Task: estimate the r²SCAN result for BaSrHfSnO6 [P42/m].
Answer: calculated electronic band gap 4.91 eV

Experimentally, ZnS0.4Se0.6 (alloy, F-43m) has a band gap of 2.83 eV (film, optical transmittance).
Q: What does HSE06 give for tetragonal ordered ZnS0.4Se0.6 [#119] (+1.5% equibiaxial strain in (100))?
A: The calculated electronic band gap is 2.37 eV.

Q: What does HSEsol give for orthorhombic InGa3AlAs5 [#44] (Imm2 configuration, 40% heteroatomic pairs)?
A: The calculated electronic band gap is 1.19 eV.

Task: estimate the MS2 result for hexagonal WS [#187].
Answer: calculated electronic band gap 0.00 eV

Q: What does PBE give for rhombohedral MgZnGe2O6 [#146] (ε_[0001] = +0.8%, uniaxial)?
A: The calculated electronic band gap is 2.96 eV.

Q: What does PBEsol give for Li4NaF5 [I4/mmm] (+3.38% shear strain between [001] and [100])?
A: The calculated electronic band gap is 7.80 eV.

Experimentally, unstrained Lu2Si2O7 (C2/m) has an optical gap of 7.15 eV (10 K, exciton peak in synchrotron VUV luminescence excitation).
Task: estimate the HSE06@PBE result for thortveitite-type Lu2Si2O7 (+1% equibiaxial strain in (001)).
Answer: calculated electronic band gap 6.50 eV

Q: What does GFN1-xTB (tight binding) give for trigonal VSi3C4 [#156] (lattice fixed to that of TaSi3C4)?
A: The calculated electronic band gap is 0.00 eV.

Task: estimate the r²SCAN result for trigonal Zn6S5Se [#156].
Answer: calculated electronic band gap 2.03 eV

Task: estimate the HSE06@PBE result for tetragonal ordered Sn0.125Si0.375Ge0.5 [#115].
Answer: calculated electronic band gap 0.84 eV

Q: What does GW (G0W0@PBE) give for Si2CO6 [C2] (-2.4% uniaxial strain along [010])?
A: The calculated electronic band gap is 9.48 eV.

Task: estimate the PBEsol result for tetragonal Mg2CdZnS4 [#121] ((001) biaxial strain, ε∥ = +2.4%, ε⊥ = 0).
Answer: calculated electronic band gap 1.95 eV